Calculated properties

compound & symmetry & case & method & remark & result & lab value \\
\hline
Sc$_4$PdNi$_2$Cu & R$\bar{3}$m, No. 166 & strained +3% in shear between [0001] and [1$\bar{1}$00] & DFT-r2SCAN & without LO-TO splitting & top optical phonon 269 cm-1 & - \\
chalcopyrite silver aluminium selenide & - & +2% axial strain in the [001] direction & B1WC & without LO-TO splitting & top optical phonon 365 cm-1 & - \\
Li2IrSb & F-43m & - & DFT-r2SCAN & - & theoretical band gap 0.00 eV & - \\
Ti$_6$O & P$\bar{3}$1m, No. 162 & +1% (11$\bar{2}$0) biaxial strain & DFT-HSE06 & - & volume 15.2 Å³/atom & unstrained Ti6O (P-31m): volume 15.43 Å³/atom (diffraction) \\
AgBiOSe & P4/nmm & -1.5% biaxial strain in the (110) plane & DFT-HSE06 & - & theoretical band gap 1.04 eV & unstrained AgBiOSe (P4/nmm): band gap 0.95 eV (powder, diffuse reflectance) \\
wurtzite zinc sulphide & - & - & DFT-HSE06 & - & theoretical band gap 3.46 eV & band gap 3.91 eV (2H, 2 K, gap at Gamma) \\
Zr$_7$Mo & P4/mmm, No. 123 & - & DFT-HSE06 & - & density of states within about 0.2 eV of the Fermi level 1.220 states/eV per atom & - \\
Ga$_2$O$_3$ (gallium(III) oxide) & Pnnm, No. 58 & - & DFT-HSE06 & - & theoretical band gap 3.42 eV & Ga2O3 (C2/m): band gap 4.9 eV (bulk) \\